Compound & Symmetry & System & measured & Functional & Remark & Result \\
\hline
CuSbSnS4 & Imma & - & - & rev-vdW-DF2 & - & electronic density of states near the Fermi level (within about 0.4 eV) 0.256 states/eV per atom \\
CsRbNa$_2$Se$_2$ & P4mm, #99 & neutral Na$_{\mathrm{Rb}}$, 24-atom supercell, referenced to the pure elements & - & DFT-LDA & doubtful: it includes the strain energy of another functional's geometry & E$_{form}$ 0.80 eV \\
Zr$_4$NbC$_4$ & - & (001) slab, ca. 9 Å thick, in the ordered crystal's own setting, outermost C sites occupied by B & - & HSE & doubtful: this k-mesh is coarse for a metal & workfunction 4.35 eV \\
1T'-tantalum(IV) telluride & C2/m, #12 & - & - & HSE06+D3(BJ) & - & electronic density of states near the Fermi level (within about 0.4 eV) 0.270 states/eV per atom \\
Sr2Cu7AgAs4 & Cc & far pair & - & r²SCAN & - & electronic density of states near the Fermi level (within about 0.4 eV) 0.218 states/eV per atom; pair interaction energy (negative = attractive) 0.036 eV \\
MoPd$_6$In & P4/mmm, #123 & - & - & r²SCAN & - & electronic density of states near the Fermi level (within about 0.4 eV) 0.531 states/eV per atom; spin polarization near E$_F$ 39.38 %; max. atomic spin moment m$_s$ 0.999 μ_B \\
Y$_7$CoI$_{12}$ & R$\bar{3}$, #148 & Lu$_{\mathrm{Y}}$ (6-fold site), 7.14% Lu-doped & - & HSE & - & calculated maximum bandgap in the neighbourhood of the Fermi energy 0.853 eV; calculated ε(lowest unoccupied) − ε(highest occupied) 0.853 eV \\
Li2ZrO3 & Cmmm & (010) surface, 4.7 Å film & bulk Li2ZrO3 (C2/c): smallest direct gap = 5.5 eV (powder, UV-vis diffuse reflectance) & HSE12s & - & calculated electronic band gap 5.56 eV \\
IrRhCoAl$_3$(110) surface & P4mm, #99 & 4.2 Å thick layer & - & DFT-LDA & - & magnetic moment 0.13 μB/atom \\
Ti$_5$Mo$_3$ & P4/mmm, #123 & - & - & GGA-PBEsol & - & average volume per atom 15.8 Å^3/atom \\
V$_6$Mo & R$\bar{3}$, #148 & - & - & GGA-PBEsol & - & lowest zone-center optical phonon frequency (negative if imaginary) 160.9 cm⁻¹ \\
CsRbAuP(010) surface & Ama2, #40 & 11.4 Å thick layer & - & HISS & - & calculated electronic band gap 0.00 eV \\
InNiSb & F-43m & neutral In vacancy, 24-atom cell, from the pure elements & - & r2SCAN+rVV10 & - & E$_{form}$ 0.75 eV \\
Co$_2$BiO$_6$(11$\bar{2}$0) surface & P$\bar{3}$1m, #162 & 7.3 Å thick layer & - & r²SCAN & - & magnetic moment 0.56 μB/atom \\
TaNbO5 & Pm & neutral O vacancy (next to 2 Nb), 28-atom cell, from the pure elements & - & SevenNet-l3i5 (machine-learned potential) & - & E$_{form}$ 4.18 eV \\
BaPd$_2$Ag$_4$ & I4/mmm, #139 & - & - & SevenNet-l3i5 (machine-learned potential) & - & formation energy -0.20 eV per atom \\